DFT results

| compound | symmetry | case | method | result | observed |
|---|---|---|---|---|---|
| YRbS2 | P-3m1 | - | RS-DDH | calculated smallest direct gap 4.224 eV | - |
| ordered In0.75Al0.25P | Pm | - | BEEF-vdW | calculated smallest direct gap 1.010 eV | In0.75Al0.25P (alloy, P63mc): band gap 2.05 eV (nanostructure, 300 K, cathodoluminescence) |
| TiAg2Cl6 | R-3 | - | DFT (PBEsol) | calculated smallest direct gap 1.395 eV | - |
| HfSi2GeO8 | Immm | - | DFT (r2SCAN) | calculated smallest direct gap 3.311 eV | - |
| Bi2Pb3Se6 | R-3m | - | DD-r2SCANH+SOC | calculated smallest direct gap 0.336 eV | - |
| K2S | Fm-3m | +3% uniaxial strain along [111] | HSE06@PBE | calculated smallest direct gap 3.492 eV | - |
| ThK2Br6 | P-31m | under uniaxial strain of +1% in the [11-20] direction | r2SCAN+rVV10+SOC | calculated smallest direct gap 4.375 eV | - |
| BaAg2TiF8 | P2/m | at 4 GPa | DFT (r2SCAN) | calculated smallest direct gap 2.079 eV | - |
| ordered Hf0.5Zr0.25Ti0.25O2 | Cmm2 | - | DD-RSH-CAM | calculated smallest direct gap 5.542 eV | - |
| Zn2CdMg3Se6 | P3m1 | - | DFT (PBEsol) | calculated smallest direct gap 1.151 eV | - |
| ordered Si0.5Ge0.5O2 | P1 | - | DFT (PBEsol) | calculated smallest direct gap 4.324 eV | - |
| vanadyl arsenate | P4/nmm | - | rVV10 | calculated smallest direct gap 1.768 eV | - |
| cubic aluminum phosphide | - | under uniaxial strain of +2.4% in the [111] direction | hybrid DFT (HSE06) | calculated smallest direct gap 3.872 eV | unstrained AlP (zincblende, F-43m): smallest direct gap 3.63 eV (4 K, optical) |
| Cu2Al2S3Te | C2 | +2.25% biaxial strain in the (100) plane | MVS | calculated smallest direct gap 1.775 eV | - |
| CsRbBi2S4 | C2 | +3.6% shear strain between [100] and [010] | hybrid DFT (HSE06) | calculated smallest direct gap 2.764 eV; energy relative to the unstrained cell 0.906 meV/atom; shear stress 0.215 GPa | - |
| In2O3 | P63/mmc | at 6 GPa | DFT (r2SCAN) | calculated smallest direct gap 1.888 eV | In2O3 (Ia-3) at ambient pressure: band gap 2.6 eV |
| Al6PAs5 | P-4m2 | at 4 gigapascals | evGW0@r2SCAN | calculated smallest direct gap 2.007 eV | - |
| GaAcSrO4 | I4mm | at the lattice parameters of SrAcAlO4 | DFT-LDA | calculated smallest direct gap 3.416 eV | - |
| GaPbTlF6 | P3 | - | DSH | calculated smallest direct gap 7.398 eV | - |
| Al3NPAs | Imm2 | at 10 gigapascals | r2SCAN0 | calculated smallest direct gap 2.366 eV | - |
| InGaAl4P2As4 | Cm | +3% biaxial strain in the (100) plane, other dimensions held | LC-ωPBE | calculated smallest direct gap 6.492 eV | - |
| OsSbS | P21/c | - | optPBE-vdW | calculated smallest direct gap 1.267 eV | band gap 1.2 eV (thermal gap, from data above 700 K, resistivity vs temperature) |
| CsClF6 | R-3m | +2% uniaxial strain along [11-20], other dimensions held | DFT-LDA | calculated smallest direct gap 3.376 eV | - |
| Ga5P4Sb | Cm | - | RS-DDH | calculated smallest direct gap 1.416 eV | - |
| lanthanum tantalate | C2/c | - | evGW0@r2SCAN | calculated smallest direct gap 6.423 eV | - |
| SrAg2GeS4 | I222 | on the lattice of BaAg2GeS4 | r2SCAN+rVV10 | calculated smallest direct gap 1.082 eV | - |
| Mg2BaP2 | I4/mmm | - | DFT (r2SCAN) | calculated smallest direct gap 1.642 eV | - |
| ordered SrSe0.75Te0.25 | I4/mmm | - | DFT (PBEsol) | calculated smallest direct gap 1.884 eV | - |
| LaO2 | C2/m | - | optB88-vdW | calculated smallest direct gap 3.379 eV | - |
| GaYCO | R-3m | - | hybrid DFT (HSE06) | calculated smallest direct gap 2.612 eV | - |
| HfSr2Se4 | Pbam | - | hybrid DFT (HSE06) | calculated smallest direct gap 1.866 eV | - |
| MgSrSe2 | R3m | - | HSE12s | calculated smallest direct gap 3.077 eV | - |